Simulation summary

GGA-PBEsol predicts that the Sc-Mn-Pd compound ScMnPd6 (P4/mmm) has a formation energy of -0.5 eV per atom.

rev-vdW-DF2 predicts that selenium trioxide (Cmcm) (under 4 GPa) has a calculated minimum direct band gap of 1.514 eV.

HSEsol gives C7H9NO2Se (P1) (+2.4% strain along [001], no Poisson relaxation) (remark: doubtful: a control may not isolate what it is meant to, or may not be quite as described) a calculated band gap of 5.2 eV.

MS-PBEl predicts that cesium neptunium iodide (Cs2NpI6) (Fm-3m) has a magnetic moment per atom of 0.3 μ_B/atom.

rSCAN predicts that the Li-Nb-Rh-Tl compound LiNbRhTl (F-43m) has an average volume per atom of 16 Å3/atom.

GGA-PBEsol predicts that nickel platinum germanide (NiPtGe2) (P2_1/m) has an average volume per atom of 14 Å3/atom.

GGA-PBEsol gives the W-Mn-Pd compound WMnPd4 (P4/mmm) (remark: not the ground state) a density of states within about 0.2 eV of the Fermi energy of 0.562 states/eV per atom, a spin polarization near the Fermi level of 3.03 % and a maximum site-projected spin moment of 3.736 μ_B.

rev-vdW-DF2 predicts that Ba2Li2STeF2 (P4mm) has an optical transition energy (median) of 5.850 eV.

r²SCAN predicts that the Cu-In-Sn compound Cu12In3Sn (P4/mmm) has a density of states within about 0.4 eV of the Fermi energy of 0.283 states/eV per atom.

SevenNet-0 (machine-learned potential) gives moganite (silica) (C2/c) (-3% [100] uniaxial strain) an average volume per atom of 13 Å3/atom. Measurements on unstrained SiO2 (C2/c) find a volume of 12.67 Å³/atom (298 K, diffraction).

GLLB-SC predicts that an ultrathin sheet of arsenic triselenide has a calculated band gap of 1.2 eV.

r²SCAN gives NaIF6 (R-3m) a density ρ of 3.252 g/cm3, a nearest-neighbor distance averaged over all atoms of 2.123 Å, a lattice constant a of 5.474 Å, a cell parameter along the c axis of 15.58 Å and an average distance from the Na site to its 12 nearest neighbors of 3.075 Å.

HSE gives LiSb3O8 (P2_1/c) an effective mass of electrons of 0.32 mₑ.

MACE-MPA-0 (machine-learned potential) gives the Cd-Pt-Sn compound CdPtSn (F-43m) (keeping the MgPtSn lattice) a polycrystalline longitudinal elastic wave velocity vl of 3.440 km s⁻¹, a polycrystalline transverse sound velocity of 1.358 km s⁻¹ and a Debye temperature from elastic wave velocities of 164.9 K.

LC-ωPBE gives copper(I) dicyanamide (Pnma) a calculated band gap of 9.3 eV.

HSE predicts that Sr2CN2H2 (P-3m1) has an effective mass of electrons of 0.83 mₑ.